{"formula": "ordered Zr0.5Ti0.5N", "sg": "Pmmn", "xc": "SevenNet-0 (machine-learned potential)", "volume [Å³ per atom]": 11.0}
{"formula": "Si2GeO6", "sg": "C2", "xc": "MACE-MPA-0 (machine-learned potential)", "volume [Å³ per atom]": 13.6}
{"formula": "chalcopyrite-type CuPN2", "xc": "PET-OMAD-S (machine-learned potential)", "volume [Å³ per atom]": 9.4}
{"formula": "CoCu", "sg": "P-6m2", "xc": "PBEsol", "volume [Å³ per atom]": 10.9}
{"formula": "Ni4MgMnSn2", "sg": "P4/mmm", "xc": "SevenNet-0 (machine-learned potential)", "volume [Å³ per atom]": 14.2}
{"formula": "Hg3Zn3TeSe5", "sg": "P31m", "xc": "PBEsol", "volume [Å³ per atom]": 26.5}
{"formula": "VGe2Sb", "sg": "R3m", "xc": "r2SCAN", "volume [Å³ per atom]": 20.0}
{"formula": "Ti3NbAl2C2", "sg": "P3m1", "xc": "PET-OMat-S (machine-learned potential)", "volume [Å³ per atom]": 14.2}
{"formula": "LaMgSi", "sg": "I4_1md", "xc": "PET-OMat-S (machine-learned potential)", "volume [Å³ per atom]": 25.4}
{"formula": "PdPt3", "sg": "Pm-3m", "xc": "EAM (force field)", "volume [Å³ per atom]": 14.9}
{"formula": "hexagonal cadmium sulphide", "xc": "PBE", "volume [Å³ per atom]": 26.2, "expt.": "volume 25.12 Å³/atom (diffraction)"}
{"formula": "ordered Mg0.25Hg0.75O", "sg": "P3m1", "xc": "PBE", "volume [Å³ per atom]": 16.7}
{"formula": "Li2AgBi", "sg": "F-43m", "xc": "MACE-MPA-0 (machine-learned potential)", "volume [Å³ per atom]": 19.9, "expt.": "volume 19.10 Å³/atom (diffraction)"}
{"formula": "AuCuAl4", "sg": "Cmme", "xc": "EAM (force field)", "volume [Å³ per atom]": 17.3}
{"formula": "HfTaS2Te2", "sg": "P2/m", "xc": "r2SCAN+D3(BJ)", "volume [Å³ per atom]": 24.6}
{"formula": "indium(III) phosphide", "xc": "LDA", "volume [Å³ per atom]": 24.7, "expt.": "volume 25.41 Å³/atom (diffraction)"}
{"formula": "B2 MgSc", "sg": "Pm-3m", "xc": "r2SCAN", "volume [Å³ per atom]": 23.3}
{"formula": "3R-copper indium oxide", "xc": "PET-OMAD-S (machine-learned potential)", "volume [Å³ per atom]": 13.7, "expt.": "volume 13.60 Å³/atom (diffraction)"}
{"formula": "LaNi4Pt", "sg": "Cmmm", "xc": "SevenNet-l3i5 (machine-learned potential)", "volume [Å³ per atom]": 15.1}
{"formula": "ordered Sn0.25Ge0.25Si0.5O2", "sg": "C2", "xc": "vdW-DF2", "volume [Å³ per atom]": 15.1}
{"formula": "ordered PbS0.75Te0.25", "sg": "C2/m", "xc": "PBE", "volume [Å³ per atom]": 29.0}
{"formula": "ordered HgSe0.5Te0.5", "sg": "R3m", "xc": "PET-MAD-S 1.6+D3(BJ) (machine-learned potential)", "volume [Å³ per atom]": 32.0}
{"formula": "carbon", "sg": "Fmmm", "xc": "rVV10", "volume [Å³ per atom]": 9.0, "expt.": "volume 8.74 Å³/atom (diffraction)"}
{"formula": "magnesium orthostannate", "sg": "Pbam", "xc": "r2SCAN", "volume [Å³ per atom]": 11.1}
{"formula": "Sr3BaHF7", "sg": "Amm2", "xc": "PBEsol", "volume [Å³ per atom]": 16.8}
{"formula": "ordered Al0.5In0.125Ga0.375N", "sg": "P-4", "xc": "PBE", "volume [Å³ per atom]": 11.6}
{"formula": "MgY2NiCu", "sg": "Cmmm", "xc": "PBEsol", "volume [Å³ per atom]": 20.1}
{"formula": "Nb4NiSn", "sg": "P4/mcc", "xc": "PBEsol", "volume [Å³ per atom]": 17.3}
{"formula": "Ni6GeSi", "sg": "P4/mmm", "xc": "MACE-MPA-0 (machine-learned potential)", "volume [Å³ per atom]": 11.1}
{"formula": "Zr2NC", "sg": "R-3m", "xc": "PBEsol", "volume [Å³ per atom]": 12.3}
{"formula": "Ga5N2As3", "sg": "C2", "xc": "MACE-MPA-0 (machine-learned potential)", "volume [Å³ per atom]": 18.3}
{"formula": "Ga4AlAs3Sb2", "sg": "Cm", "xc": "PET-OMAD-S+D3(BJ) (machine-learned potential)", "volume [Å³ per atom]": 24.1}